| Compound | Symmetry | Case | Functional | Remark | Result | experimental value |
|---|---|---|---|---|---|---|
| 1T-NbSe2 | P-3m1 | - | DFT-LDA | without LO-TO splitting | maximum zone-center phonon frequency (no LO-TO splitting) 312 cm-1 | - |
| L10-ordered iron palladium | - | under 1.5 GPa pressure | GGA-PBEsol | - | magnetic moment per atom 1.6 μB per atom | FePd (disordered fcc, Fm-3m) at ambient pressure: saturation moment per atom 1.5 μB (298 K, atomically disordered) |
| TaV2WO8 | Cmm2 | - | GGA-PBE | not the ground state | N(E) within ~0.4 eV of EF 0.366 states/eV per atom; spin polarisation near the Fermi level 27.13 %; maximum site-projected spin moment 1.620 Bohr magnetons | - |
| SnGeSSe | Pmc21 | +2% biaxial strain in the (001) plane | optB88-vdW | - | volume 27 Å³ per atom | - |
| alpha-silicon nitride | - | under biaxial strain of +1% in the (11-20) plane | GGA-PBEsol | - | strain perpendicular to the (11-20) plane -0.661 % | - |
| FeCl2 | Fm-3m | - | GGA-PBEsol | not the ground state | magnetic moment per atom 1.3 μB per atom | FeCl2 (R-3m): saturation moment per atom 1.467 μB (single crystal, in a saturating field, 4.2 K, saturation magnetisation above the metamagnetic transition) |
| L12 Pt3Fe | Pm-3m | - | SCAN | not the ground state | magnetic moment per atom 1.2 μB per atom | Fe0.25Pt0.75 (alloy, Fm-3m): saturation moment per atom 0.94 μB (4.2 K, magnetization) |
| InGaAsBi | Cm | in the InGaAsSb lattice | vdW-DF-C09 | doubtful | N(E) within ~0.2 eV of EF 0.047 states/eV per atom | - |
| ordered MoS0.5Se1.5 | P3m1 | - | GFN1-xTB (tight binding) | doubtful: it relaxed to a cell whose proportions differ from the given one's by over 8% | volume 20 Å³ per atom | - |
| LiLaSb2O7 | I-4m2 | -1.5% biaxial strain in the (001) plane | PET-OMat-S+D3(BJ) (machine-learned potential) | - | volume 14 Å³ per atom | - |
| ordered Ge0.75Si0.25 | P3m1 | uniaxial [11-20] strain of +3.6% | GGA-PBEsol | - | volume 23 Å³ per atom | - |
| CoPd | P-6m2 | - | GGA-PBEsol | - | N(E) within ~0.2 eV of EF 1.026 states/eV per atom; Fermi-surface average of vF 3.328 10⁵ m/s; spin polarisation near the Fermi level -73.92 %; maximum site-projected spin moment 1.924 Bohr magnetons | CoPd (alloy, Fm-3m): ordered moment 2 μB (for Co, neutron diffuse scattering) |
| aluminum antimonate | P3121 | - | PBE+D4 | - | computed minimum direct energy gap 2.682 eV | - |
| PbGe3 | P-4m2 | - | r²SCAN+rVV10 | - | N(E) within ~0.2 eV of EF 0.108 states/eV per atom | - |
| CdZnTe2 | Pmn21 | +1% biaxial strain in the (001) plane | GGA-PBE | - | computed band-gap energy 0.7 eV | - |
| TiTa | P-6m2 | - | GGA-PBE | - | N(E) within ~0.2 eV of EF 1.536 states/eV per atom; Fermi-surface average of vF 3.049 10⁵ m/s | - |